Simulation summary

A (001)-oriented film of Sn2Lu (≈8 Å thick, Lu → Dy substitution at the outermost Lu sites) was studied in DFT-PBEsol, where its calculated bandgap energy equals 0.00 eV.
Within DFT-PBEsol, the (11-20) surface plane of Rh4Zr3Mg [R-3m] (film thickness 9.1 Å) is found to have a calculated bandgap energy of 0.00 eV.
A two-dimensional (2D) nanosheet of Mo3NbS8 [Cm] (2 layers thick) was studied in HSE06+D3(BJ), where its calculated bandgap energy equals 0.00 eV.
Within DFT-HSE06, VAlGa2Mg2S6Se2 [Cm] is found to have a calculated bandgap energy of 2.24 eV.
A two-dimensional (2D) nanosheet of ordered SnS0.5Se1.5 [Cm] (1 monolayer) was studied in GW (G0W0 from PBE), where its calculated bandgap energy equals 2.09 eV.
Within DFT-HSE06, the (010) surface of SrLaO4 [Cm] (4.1 Å film) is found to have a calculated bandgap energy of 0.00 eV.
Within SCAN+rVV10, Cr5Re [P-1] is found to have a calculated bandgap energy of 0.00 eV.
The (001) surface plane of In2ZnAg4 [C2/m] (film thickness 14.6 Å) was studied in DFT-PBEsol, where its calculated bandgap energy equals 0.00 eV.
ordered LiBa0.5Ca0.5Bi [C2/m] was studied in LC-ωPBE, where its calculated bandgap energy equals 4.52 eV.
Within PBEsol+SOC, CrRu2 [Pnma] is found to have a calculated bandgap energy of 0.00 eV.
Within DFT-HSE06, a (100) film of PdCu8 (about 12 Å thick ({110} on the underlying cubic axes)) is found to have a calculated bandgap energy of 0.00 eV.
Within DFT-r2SCAN, the (001) surface plane of AlCaF6 [Fm-3m] (film thickness 12.1 Å) is found to have a calculated bandgap energy of 0.00 eV.
Measurements on bulk IrLi2O3 (C2/m) find a band gap of 0.34 eV (optical conductivity onset). The (010) surface plane of honeycomb IrLi2O3 (film thickness 12.6 Å) was studied in DFT-PBEsol (remark: doubtful: the gap is so narrow that the bands may be crossed or inverted), where its calculated bandgap energy equals 0.08 eV.
Within HISS, SnPbSe2 [R3m] is found to have a calculated bandgap energy of 0.70 eV.
The (10-10) surface plane of LaBaTe2 [R-3m] (film thickness 6.7 Å) was studied in DFT-r2SCAN, where its calculated bandgap energy equals 0.00 eV.
Within HSE03, the (001) surface plane of Al5Ni2 [C2/c] (film thickness 6.6 Å) is found to have a calculated bandgap energy of 0.00 eV.